DFT results

| Compound | Symmetry | Case | observed | Method | Remark | Result |
|---|---|---|---|---|---|---|
| Au2Sc | I4/mmm | - | - | PET-MAD (a learned potential that was trained on r²SCAN), at its own relaxed structure and not DFT's | - | V/N 18.4 Å³ per atom |
| Cl3Zr | P63/mcm | - | a = 6.36 Å (β-TiCl3 type, X-ray diffraction) | PBE+D3 | - | a 6.354 angstrom; c 6.008 angstrom |
| sphalerite SeZn | - | - | volume = 22.76 Å³/atom (diffraction) | vdW-DF3-opt2 | - | V/N 23.0 Å³ per atom |
| BCMo2 | Cmcm | - | - | r²SCAN+rVV10 | - | V/N 10.3 Å³ per atom |
| Hf2SnC MAX phase | P63/mmc | - | bulk modulus = 169 GPa (MAX phase) | r²SCANh | - | bulk modulus B_0 151 GPa |
| GdPd3 | Pm-3m | - | volume = 16.98 Å³/atom (diffraction) | rev-vdW-DF2 | - | V/N 17.4 Å³ per atom |
| α-F2HK | I4/mcm | - | - | HSE06+D3 | the highest polar mode's | TO phonon frequency at Γ 1418 cm⁻¹ |
| CsCl-type GaRu | - | - | - | HSE | - | spin moment of ruthenium 0.22 μB |
| full-Heusler Co2GeMn | - | - | - | PBE0 | - | V/N 12.6 Å³ per atom |
| AlB2-type Si2Th | - | - | volume = 19.35 Å³/atom (diffraction) | PET-MAD (a learned potential that was trained on r²SCAN), at its own relaxed structure and not DFT's | - | V/N 20.3 Å³ per atom |
| Th2Se5 | Pbcn | on the r2SCAN structure | - | HSE06 with spin-orbit coupling | - | calculated minimum direct energy gap 1.40 eV |
| alpha-Y | - | - | - | BLYP | - | spin moment of yttrium 0.00 μB |
| SrIn2As2 | P63/mmc | - | - | LAK | - | enthalpy of formation -0.79 eV per atom |
| zinc-blende AlP | F-43m | - | bulk modulus = 95 GPa | vdW-DF3-opt2 | - | bulk modulus B_0 85 GPa |
| tetragonal Mo5Si3 | I4/mcm | - | formation enthalpy = -285 kJ/mol (298 K) | r²SCAN | - | enthalpy of formation -0.40 eV per atom |
| EuO3Ti | Pm-3m | - | bulk modulus = 180.9 GPa (cubic perovskite, powder, 300 K, high-pressure x-ray diffraction) | r²SCAN+rVV10 | - | bulk modulus B_0 201 GPa |